Compound & Space group & System & Method & Result & measured \\
\hline
SnLiRbCl$_6$ & P312 & +1.6% biaxial strain in the (0001) plane & HSE06 & lattice constant a 6.692 Å; lattice parameter c 7.240 Å; calculated density 2.506 g/cc; mean nearest-neighbour (NN) spacing 2.569 Å; shortest center-to-vertex distance in the Sn coordination polyhedron 2.451 Å; distance from Sn to its farthest first-shell neighbor 2.451 Å & - \\
antiperovskite Sr3SnO & Pm-3m & - & r2SCAN & lattice constant a 5.146 Å; calculated density 4.843 g/cc; mean nearest-neighbour (NN) spacing 2.786 Å; average distance between Sn and its 12 nearest neighbours 3.639 Å & a = 5.138 Å (cubic antiperovskite, X-ray diffraction), density 4.78 g/cm³ (perovskite type) \\
t-HfO$_2$ & - & at 7.5 GPa & r2SCAN & lattice constant a 3.530 Å; lattice parameter c 5.088 Å; calculated density 11.03 g/cc; mean nearest-neighbour (NN) spacing 2.049 Å; shortest center-to-vertex distance in the Hf coordination polyhedron 2.049 Å; distance from Hf to its farthest first-shell neighbor 2.049 Å & HfO2 (phase not stated) at ambient pressure: density 10.2 g/cm³ \\
RhZr$_2$Mg & P4mm & - & r2SCAN & lattice constant a 3.252 Å; lattice parameter c 7.439 Å; calculated density 6.535 g/cc; mean nearest-neighbour (NN) spacing 2.851 Å & - \\
PbInScBr$_6$ & P312 & - & HSE06 & lattice constant a 7.442 Å; lattice parameter c 7.084 Å; calculated density 4.137 g/cc; mean nearest-neighbour (NN) spacing 2.783 Å & - \\
TaAlO$_4$ & Cmmm & - & r2SCAN & lattice constant a 6.380 Å; unit cell dimension b 6.497 Å; lattice parameter c 2.987 Å; calculated density 7.294 g/cc; mean nearest-neighbour (NN) spacing 1.940 Å; average distance between Ta and its 6 nearest neighbours 1.979 Å & TaAlO4 (alumotantite, Pbcn): density 7.47 g/cm³ \\
ordered Ga$_{0.75}$Al$_{0.25}$P & R3m & -1.6% uniaxial strain along [0001] & PBEsol & lattice constant a 3.862 Å; lattice parameter c 37.11 Å; calculated density 3.741 g/cc; mean nearest-neighbour (NN) spacing 2.339 Å; shortest center-to-vertex distance in the Al coordination polyhedron 2.344 Å; distance from Al to its farthest first-shell neighbor 2.354 Å & - \\
Ag10PtAu & Fmmm & +1.5% biaxial strain in the (100) plane & r2SCAN & lattice constant a 5.652 Å; unit cell dimension b 8.408 Å; lattice parameter c 17.53 Å; calculated density 11.73 g/cc; mean nearest-neighbour (NN) spacing 2.826 Å; shortest center-to-vertex distance in the Au coordination polyhedron 2.826 Å & - \\
ordered Sn$_{0.3}$Si$_{0.7}$ & I$\bar{4}$m2 & -1% biaxial strain in the (001) plane & r2SCAN & lattice constant a 4.020 Å; lattice parameter c 29.36 Å; calculated density 3.868 g/cc; mean nearest-neighbour (NN) spacing 2.460 Å; shortest center-to-vertex distance in the Si coordination polyhedron 2.393 Å; distance from Si to its farthest first-shell neighbor 2.553 Å & - \\
CdTlFBr$_2$ & P2$_1$/m & - & rVV10 & lattice constant a 7.927 Å; unit cell dimension b 4.138 Å; lattice parameter c 8.637 Å; calculated density 6.045 g/cc; mean nearest-neighbour (NN) spacing 2.541 Å; β angle of the conventional unit cell 106.0 deg & - \\
Ru$_3$Ta$_2$La & P4/mmm & - & r2SCAN & lattice constant a 3.158 Å; lattice parameter c 10.79 Å; calculated density 12.41 g/cc; mean nearest-neighbour (NN) spacing 2.733 Å & - \\
AlGaCdZnCa & C2 & - & r2SCAN & lattice constant a 5.876 Å; unit cell dimension b 11.90 Å; lattice parameter c 4.127 Å; calculated density 5.085 g/cc; mean nearest-neighbour (NN) spacing 2.706 Å; average distance between Zn and its 5 nearest neighbours 2.714 Å & - \\
CaRuGa2 & P4/mmm & - & r2SCAN & lattice constant a 3.161 Å; lattice parameter c 7.094 Å; calculated density 6.573 g/cc; mean nearest-neighbour (NN) spacing 2.743 Å & - \\
ordered Sc$_{0.5}$In$_{0.25}$Ga$_{0.25}$N & R3m & - & r2SCAN & lattice constant a 3.174 Å; lattice parameter c 30.78 Å; calculated density 6.131 g/cc; mean nearest-neighbour (NN) spacing 2.217 Å & - \\
CaCuO2 & P4/mmm & - & r2SCAN & lattice constant a 3.833 Å; lattice parameter c 3.164 Å; calculated density 4.844 g/cc; mean nearest-neighbour (NN) spacing 2.059 Å; shortest center-to-vertex distance in the O coordination polyhedron 1.917 Å; distance from O to its farthest first-shell neighbor 1.917 Å & a = 3.85, c = 3.16 Å (tetragonal) \\
PtTiS$_3$Se & P3m1 & -0.8% biaxial strain in the (0001) plane & r2SCAN+D3(BJ) & lattice constant a 3.495 Å; lattice parameter c 11.19 Å; calculated density 5.868 g/cc; mean nearest-neighbour (NN) spacing 2.424 Å; shortest center-to-vertex distance in the Pt coordination polyhedron 2.385 Å; distance from Pt to its farthest first-shell neighbor 2.465 Å & - \\